Simulation summary

## Cu2SnGeO6 (Pmm2)
r²SCAN+D3(BJ) results
d_max from Sn to its first coordination shell: 1.981 Å

## C8H7BrSe2 (P-1)
HSE06+D3 results
density ρ: 2.336 g/cm3
avg. NN distance rNN: 1.291 Å
cell length a: 7.582 Å
lattice parameter b: 8.008 Å
c: 8.408 Å
average first-shell bond length around the Se site: 1.665 Å

## Ag3Cl5 (C2/m)
PET-OMat-S (machine-learned potential) results
remark: doubtful: it relaxed to a cell whose proportions differ from the given one's by over 8%
bulk modulus B0: 13 GPa

## Zr10Cu4InGa (Cmmm), at p = 15 GPa
DFT (r2SCAN) results
computed band gap: 0.0 eV

## TaWTi3C5 (R3m), at the lattice parameters of ZrWTi3C5
mBEEF results
average DOS within approximately ±0.2 eV of the Fermi level: 0.304 states/eV per atom

## Yb2Co3NiSi4 (C222)
DFT-PBEsol results
remark: doubtful
average DOS within approximately ±0.2 eV of the Fermi level: 1.178 states/eV per atom

## CO2 (R-3c), at p = 1 GPa
DFT (r2SCAN) results
median optical excitation energy: 9.953 eV

## TaW5 (C2/m)
hybrid DFT (HSE06) results
softest optical mode frequency at q = 0 (negative if unstable): 138.6 cm-1

## Fe12Si5 (R32)
PBEsol+DMFT results
largest screened d-shell local moment in the paramagnetic phase: 1.880 Bohr magnetons
maximum equal-time d-shell moment: 2.380 Bohr magnetons

## ScCr2B6 (P6/mmm)
hybrid DFT (HSE06) results
softest optical mode frequency at q = 0 (negative if unstable): 144.3 cm-1

## NaCuH2S2 (Pm)
DFT (r2SCAN) results
mean distance between the copper site and the 3 closest atoms: 2.264 Å

## C12H12N2Te2 (P-1)
HSE06+D3(BJ) results
computed minimum direct band gap: 2.179 eV

## Mg2SiO4 (I4/mmm)
DFT (r2SCAN) results
computed band gap: 4.6 eV
experiment: Mg2SiO4 (forsterite, Pnma): band gap = 8.8 eV (298 K, approximate value)

## In7AlSb8 (Amm2), -3% strain applied along the [010] axis
PET-OMat-S (machine-learned potential) results
E(ε) − E(0): 4.983 meV/atom
stress along the uniaxial loading direction (positive for tension): -1.522 GPa

## Pt4CoAl5 (P4/mmm)
DFT (LDA) results
remark: doubtful: the run may have ended in a false, metastable or unconverged electronic or spin state
net magnetic moment μ: 0.0 Bohr magnetons per atom

## In2Pb5 (R-3m)
DFT-PBEsol results
volume per atom: 29 Å^3/atom

## AgAlS2 (P3m1), +0.5% strain applied along the [11-20] axis
TASK results
computed band gap: 3.1 eV
experiment: unstrained AgAlS2 (I-42d): band gap = 3.13 eV (single crystal, room-temperature gap)

## Sr2Ca2Ga3GeN4 (Pm)
HISS results
average DOS within approximately ±0.4 eV of the Fermi level: 0.131 states/eV per atom

## Sc5Hf3O8 (R-3m)
hybrid DFT (HSE06) results
computed band gap: 0.0 eV

## KAuSe (Cmcm)
hybrid DFT (HSE06) results
volume per atom: 32 Å^3/atom
experiment: volume = 29.27 Å³/atom (diffraction)

## Ba3GeAlSn2 (Imm2), [100] axis strained by -4.5%, remaining dimensions unchanged
HISS results
average DOS within approximately ±0.2 eV of the Fermi level: 0.463 states/eV per atom
E(ε) − E(0): 17.58 meV/atom
stress along the uniaxial loading direction (positive for tension): -3.871 GPa

## RbAg2TlSe2 (P-3m1)
PET-OMat-S (machine-learned potential) results
softest optical mode frequency at q = 0 (negative if unstable): 36.83 cm-1

## MnZnF4 (C2/c)
DFT-PBEsol results
remark: doubtful: two programs disagree under PBEsol
computed band gap: 1.2 eV

## Ta2Pt2GeSi (Pmc21), on the lattice of Ta2Ni2GeSi
r²SCAN+rVV10 results
computed band gap: 0.0 eV